DFT results

* CsSbSe$_{2}$ [P2$_{1}$/c]: DFT-PBEsol V/N 34.6 Å³ per atom; vs lab value: volume = 35.65 Å³/atom (diffraction)
* cubic CoF$_{3}$K: vdW-DF3-opt2 V/N 13.3 Å³ per atom; vs lab value: volume = 13.49 Å³/atom (diffraction)